Q: What does r2SCAN+rVV10 give for RbSb₂Se₄ [P1̄]?
A: The E_f is -0.59 eV/atom.

Q: What does r2SCAN give for chalcopyrite MgSiP2 [I-42d]?
A: The mass per unit volume is 2.28 g/cm³, the energy relative to competing phases is -76 meV/atom and the cohesive energy per atom is 3.82 eV/atom.
In experiments on it, the density is 2.296 g/cm³ (chalcopyrite, X-ray).

Task: estimate the r2SCAN result for a (001)-oriented HfOTi₂ surface [Cmmm].
Answer: E_vac − EF 3.65 eV

Q: What does HSE06 give for Ca8CoMn8Si7O32 [Cm] (remark: the magnetic order is undecided)?
A: The highest magnetic moment on any atom is 4.26 μB, the magnetization is 0.24 T and the lowest energy among non-FM spin configurations, referenced to FM is -20 meV per magnetic atom.

Task: estimate the r2SCAN+rVV10 result for zinc-blende CaTe.
Answer: rigidity modulus 3.6 GPa and Young's modulus 10.3 GPa

Q: What does r2SCAN+rVV10 give for Al₂O₅Sr₂ [Ima2]?
A: The E_f is -3.27 eV/atom.

Task: estimate the r2SCAN+U result for Mg3VO4 [P2/c].
Answer: calculated Eg (direct) 2.68 eV

Task: estimate the r2SCAN result for a (0001)-oriented Ca₂Fe₂Ni₁₅ surface [R3̄m] (remark: on the CaNi3 side of (0001), with the saddle 0.43 eV below the gas).
Answer: activation barrier Ea for dissociative adsorption of H₂O(g) calculated with the r2SCAN functional 0.00 eV

Q: What does r2SCAN, against HSE06's band edges give for Mg at an interstitial site in Ca₃O₈Ta₂ [I4₁/a]?
A: The depth of the defect's deepest level from the nearer band edge is 1.24 eV.

Q: What does r2SCAN+rVV10 give for Ba₃N₃Os [P6₃/m]?
A: The lowest energy among non-FM spin configurations, referenced to FM is -54 meV per magnetic atom.

Q: What does r2SCAN give for a (310)-oriented Hf₂Si₂Zr surface [P4/mbm]?
A: The E_vac − EF is 3.90 eV.

Task: estimate the HSE06 result for RaTi2O5 [Pnma].
Answer: Nv*K* (electrons, HSE06) 1.6, minimum eigenvalue of the electron effective mass tensor at the HSE06 level 1.25 m_0, largest principal electron effective mass (HSE06) 19.45 m_0, minimum same-k energy spacing from the lowest conduction band to the next near the conduction band minimum in HSE06 0.00 eV, assured electron complexity factor (HSE06) 1.6 and assured m*_DOS,e (HSE06) 2.92 m_0

Task: estimate the r2SCAN+rVV10 result for a (201̄)-oriented PdSe₂Sn surface [C2/m].
Answer: E_surf 0.35 J/m^2

Task: estimate the r2SCAN result for columbite CaNb₂O₆.
Answer: atomic volume 12.6 Å³ per atom
In the lab, it shows a volume of 12.41 Å³/atom (diffraction).

Task: estimate the RPBE result for a (130)-oriented post-perovskite CaIrO₃ surface.
Answer: RPBE molecular adsorption energy of N₂ -0.69 eV

Q: What does r2SCAN give for La3CSb [P63/mmc]?
A: The E_f is -0.77 eV/atom.

Q: What does r2SCAN+U give for Li₄O₁₀V₅ [P1̄]?
A: The rigidity modulus is 70 GPa and the Young's modulus is 173 GPa.

Task: estimate the r2SCAN result for He at an interstitial site in Pd₂Si₃Y₃ [Cmcm] (remark: in a cell of 32 atoms).
Answer: binding energy Eb of one inserted He atom -1.13 eV and effective volume of one added helium atom 1.1 Å3

Task: estimate the r2SCAN+U result for schafarzikite-type NiO₄Sb₂.
Answer: elongation of the Wulff shape 2.14, equilibrium morphology flatness 1, percentage area of the main crystallographic form in the equilibrium habit 66 %, weighted surface energy of the Wulff shape 0.45 J/m^2, formation energy ΔEf for a 5 nm crystallite -1.388 eV/atom and equilibrium crystal shape (ECS) sphericity Ψ 0.83

Q: What does G0W0 with spin-orbit coupling give for GeO₅Pb₃ [P2₁]?
A: The calculated band gap Eg is 3.63 eV.

Task: estimate the r2SCAN result for Mg₈Mn₃O₁₁ [R3̄m].
Answer: calculated band gap Eg 2.57 eV

Task: estimate the r2SCAN+U result for Sc2Ti2O7 [C2/m].
Answer: bulk modulus K 146 GPa

Task: estimate the r2SCAN result for a (111)-oriented Ag₂GeHgSe₃Te surface [Cm].
Answer: E_surf 0.26 J/m^2

Q: What does r2SCAN give for a (001)-oriented CSnTa₃ surface [Cmcm]?
A: The E_surf is 2.11 J/m^2.